First-principles data

When C₃Si₅Sn₂ (Imm2, No. 44) is calculated with DFT (r2SCAN), the volume is 16.1 Å³ per atom. We ran DFT-PBEsol on zircon-type lanthanum orthovanadate (at 1.5 GPa) and found that its volume is 14.7 Å³ per atom. In experiments on LaVO4 (P21/c) at ambient pressure, the volume is 13.90 Å³/atom (293 K, diffraction). We ran DFT (LDA) on IrSb2 (Fm-3m) and found that its volume is 22.0 Å³ per atom. When CaMgAg (I4mm) is calculated with PET-OMat-S (machine-learned potential), the volume is 24.8 Å³ per atom.